First-principles data

RuRh [P$\bar{3}$m1], +3% uniaxial strain along [11-20] by PBEsol => mean density of states in a window of roughly ±0.2 eV centred on E$_F$ 1.193 states/eV per atom, total energy per atom referenced to zero strain 15.14 meV atom⁻¹, uniaxial stress (+ tensile, − compressive) 11.74 GPa
rock-salt SrO by rev-vdW-DF2 => volume per atom 17 Å³/atom; vs lab value: volume 17.19 Å³/atom (298 K, diffraction)
Hf$_4$V$_5$ [I4/mmm] by PET-OMat-S (machine-learned potential) => volume per atom 17 Å³/atom
ordered In$_{0.4}$Al$_{0.6}$N [C2/m], +2% biaxial strain in the (001) plane, other dimensions held by TM => directionally averaged hole effective mass (harmonic mean) 0.588 mₑ
Hf$_2$Mn$_3$Ir [R$\bar{3}$m], spins up-up-down by r2SCAN => net magnetization 0.4 Bohr magnetons per atom
SrYZn$_2$Ga$_2$ [P$\bar{3}$m1] by PBEsol => E$_{form}$ -0.5 eV/atom
Cd4HgSe2Te3 [R3m] by r2SCAN => m$_e$* 0.05 mₑ
TaWCo3Al3 [Pmm2] by HSE06 => net magnetization 0.6 Bohr magnetons per atom
La$_3$TiAl$_2$O$_9$ [P$\bar{3}$m1], +1.5% biaxial strain in the (11-20) plane by PBEsol+DMFT => largest local d moment surviving at long times in the paramagnet 0.904 μB, largest instantaneous d-electron local moment 1.358 μB
Ti$_3$TaMn$_4$ [C2/m] by HSE06 (remark: doubtful: it includes the strain energy of another functional's geometry) => E$_{form}$ 0.5 eV/atom
AlGa3Sn4S4 [Pm] by HSE06 (remark: doubtful: the cell's symmetry or starting geometry may have kept it from a lower structure) => mean density of states in a window of roughly ±0.4 eV centred on E$_F$ 0.278 states/eV per atom
montroydite (HgO), -2.4% biaxial strain in the (010) plane, other dimensions held by LDA (remark: doubtful: it relaxed to a cell whose proportions differ from the given one's by over 8%) => directionally averaged hole effective mass (harmonic mean) 0.637 mₑ, total energy per atom referenced to zero strain 13.90 meV atom⁻¹, average of the two in-plane principal stresses (tension taken as positive) -7.147 GPa
Cs$_2$CrF$_2$I$_4$ [I4/mmm] by r2SCAN => net magnetization 0.3 Bohr magnetons per atom
ordered Cd$_{0.8}$Hg$_{0.2}$Se [I$\bar{4}$] by MACE-MPA-0 (machine-learned potential) => E$_{form}$ -0.6 eV/atom
Cs$_2$Rb$_2$Mg$_4$Sb$_3$As [I4mm] by PET-OMAD-S (machine-learned potential) => volume per atom 33 Å³/atom
MnFeCo$_3$Ni$_3$ [Cmmm] by HSE06 => net magnetization 1.9 Bohr magnetons per atom
Co$_7$Pd$_2$ [P$\bar{6}$2m] by r2SCAN => lowest optical phonon frequency at Γ (imaginary shown as negative) -108.0 cm^-1
tetragonal UPd2Si2 [I4/mmm], +3.6% (001) biaxial strain by LDA+SOC => net magnetization 0.0 Bohr magnetons per atom
In$_2$Ga$_3$As$_4$Sb [I$\bar{4}$m2], +1% uniaxial strain along [100] by PET-OMAD-S (machine-learned potential) => total energy per atom referenced to zero strain 0.577 meV atom⁻¹, uniaxial stress (+ tensile, − compressive) 0.696 GPa
Co$_6$NiPd [Pm], Pm order with 67% unlike pairs by EAM (force field) => G$_H$ 58.66 GPa, Young's modulus (Voigt–Reuss–Hill average) 158.7 GPa, maximum phonon frequency at Γ (simulation cell) 307.2 cm^-1, energy difference ΔE with respect to the Pmm2 ordered configuration -1.202 meV atom⁻¹, Hill-averaged Poisson ratio 0.353, polycrystalline longitudinal elastic wave velocity v$_l$ 5.281 km/s
Cd$_2$Mg$_4$S$_5$Se [P3m1], +1.5% shear strain between [11-20] and [0001] by PBEsol => calculated minimum direct band gap 1.264 eV
FeAgO$_4$ [I$\bar{4}$], +1.6% biaxial strain in the (100) plane by PBEsol => volume per atom 15 Å³/atom
IrBiTe [Pmn2$_1$] by LDA => mean density of states in a window of roughly ±0.2 eV centred on E$_F$ 0.195 states/eV per atom
Pt2NiAl3 [P-4m2], at 12 GPa by r2SCAN => unit-cell parameter a 3.965 Å, c 5.860 Å, calculated density 9.552 g cm⁻³, average nearest-neighbor distance 2.464 Å, minimum distance from Ni to its nearest neighbors 2.468 Å, maximum first-shell bond length around nickel 2.468 Å